Q: What does HSE give for O6SeSr3 [P2_1/c, no. 14]?
A: The theoretical band gap is 4.8 eV.

Q: What does r2SCAN + SOC give for Fr3RbS2 (francium rubidium sulfide) [P-4m2, no. 115]?
A: The valence spin splitting is 2 meV, the valence spin splitting coefficient α is 0.07 eV Å and the conduction spin splitting is 0.00 meV.

Q: What does r2SCAN+rVV10 give for Se [C2/m, no. 12]?
A: The bulk modulus is 28 GPa.
As measured, Se (P3121) has a bulk modulus of 9.097 GPa.

Q: What does r2SCAN shifted to the HSE06 gap give for HfZr3O8 (hafnium zirconium oxide) [I-42m, no. 121]?
A: The refractive index at 589 nm (across c) is 2.22 and the refractive index at 589 nm (along c) is 2.11.

Q: What does r2SCAN+rVV10 give for Ba7Bi3O2 (barium bismuth oxide) [I4/mmm, no. 139]?
A: The interband ε2 (0.5 eV) is 12, the interband ε2 (0.75 eV) is 5.9, the interband ε2 (1 eV) is 2.7, the interband ε2 (1.25 eV) is 1.2, the interband ε2 (1.5 eV) is 0.95 and the interband ε2 (2 eV) is 4.8.

Task: estimate the r²SCAN result for BaMgPtAg intermetallic [R3m, no. 160].
Answer: field gradient Vzz (Ba) -9.80 ×10²¹ V/m², field gradient's asymmetry (Ba) 0.00, quadrupole coupling size (Ba) 55.9 MHz, highest NQR line (Ba) 28.0 MHz, field gradient Vzz (Mg) 2.76 ×10²¹ V/m² and field gradient's asymmetry (Mg) 0.00

Task: estimate the r²SCAN result for La2Ni4PSi3 [P4mm, no. 99].
Answer: resistivity times mean free path along worst axis 13.9 ×10⁻¹⁶ Ω m²

Task: estimate the HSE result for Mg2CuAu5 intermetallic [Pbam, no. 55].
Answer: theoretical band gap 0.0 eV

Task: estimate the r²SCAN result for Th2OsAg intermetallic [P2_1/m, no. 11].
Answer: interband ε2 (0.5 eV) 79, interband ε2 (0.75 eV) 47, interband ε2 (1 eV) 35, interband ε2 (1.25 eV) 28, interband ε2 (1.5 eV) 24 and interband ε2 (2 eV) 20

Task: estimate the r²SCAN result for W3Mo5 intermetallic [Pmm2, no. 25].
Answer: elastic constant (C11) 515 GPa, elastic constant (C12) 177 GPa, elastic constant (C13) 178 GPa, elastic constant (C22) 470 GPa, elastic constant (C23) 223 GPa and elastic constant (C33) 467 GPa

Task: estimate the r²SCAN result for Y3Si2S8At [C2/c].
Answer: volume 23 Å³/atom

Task: estimate the r2SCAN+rVV10 shifted to the HSE06 gap result for C12H12Dy2N2O16 [P-1] (remark: 4f levels left out).
Answer: onset of direct absorption at 1 per μm 5.22 eV, theoretical onset above band gap 0.35 eV, onset of direct absorption at 10 per μm 6.23 eV, direct absorption at 589 nm 0.00 per μm and efficiency of an ideal solar cell 0.5 μm thick by direct absorption 0.0 %

Q: What does r²SCAN give for YMgInS4 (yttrium magnesium indium sulfide) [Imma, no. 74]?
A: The volume is 23 Å³/atom.

Task: estimate the r²SCAN result for SrAu4Si2 (strontium gold silicide) [Cmmm, no. 65].
Answer: states at Fermi level with spin-orbit coupling 0.37 per eV per atom

Q: What does r2SCAN+U give for CsMnO12P4 [P2_1, no. 4]?
A: The nearest neighbours (P–O) is 1.46 Å, the nearest neighbours (Mn–O) is 1.91 Å and the nearest neighbours (Cs–O) is 2.94 Å.

Q: What does r2SCAN+rVV10 give for Cl2F2Ta [Immm, no. 71]?
A: The distance to the next valence band is 2.21 eV.

Q: What does r²SCAN give for Ti2CrCo intermetallic [P4/mmm, no. 123]?
A: The magnetisation is 0.17 T and the spin polarisation at Fermi level is -69 %.

Q: What does r²SCAN give for YIrAl intermetallic [Pnma, no. 62]?
A: The states at the Fermi level per eV per atom of its element (Y 4d) is 0.62, the states at the Fermi level per eV per atom of its element (Ir 5d) is 0.36 and the states at the Fermi level per eV per atom of its element (Al 3p) is 0.47.

Q: What does r²SCAN give for La3Al5S12 [Ia-3d]?
A: The shear modulus is 38.1 GPa, the Young's modulus is 98.6 GPa, the Poisson ratio is 0.29, the density is 3.55 g/cm³, the hydrostatic bulk modulus is 79.8 GPa and the universal anisotropy index is 0.06.

Task: estimate the r²SCAN result for Ca3Cu2Ge2 (calcium copper germanide) [Pbcm, no. 57].
Answer: mean Bader basin volume (Ca) 14.8 Å³, mean Bader basin volume (Cu) 20.0 Å³ and mean Bader basin volume (Ge) 32.2 Å³

Q: What does r²SCAN give for SrPdIrO6 (strontium palladium iridium oxide) [P-31c, no. 163]?
A: The electrons per atom (filled shells, Pd 4d) is 7.8, the band centre from the valence band top (filled shells, Pd 4d) is -4.04 eV, the electrons per atom (filled shells, Ir 5d) is 6.1, the band centre from the valence band top (filled shells, Ir 5d) is -4.89 eV, the electrons per atom (filled shells, O 2p) is 4.9 and the band centre from the valence band top (filled shells, O 2p) is -3.29 eV.

Task: estimate the r²SCAN result for KLiSO4 [P31c].
Answer: volume 14 Å³/atom
Measurements on KLiSO4 (P63) find a volume of 14.12 Å³/atom (diffraction).

Task: estimate the r2SCAN+U result for Ti5O9 (titanium oxide) [P1, no. 1].
Answer: shear modulus 85.4 GPa, Young's modulus 223 GPa, Poisson ratio 0.31, density 4.25 g/cm³, hydrostatic bulk modulus 190 GPa and universal anisotropy index 0.42
Experimentally, Ti5O9 (triclinic, P-1) has a density of 4.31 g/cm³ (X-ray density).

Q: What does r²SCAN give for TiCu3Ga intermetallic [Cmcm, no. 63]?
A: The quadrupole coupling size (Ga) is 16.8 MHz and the highest NQR line (Ga) is 8.53 MHz.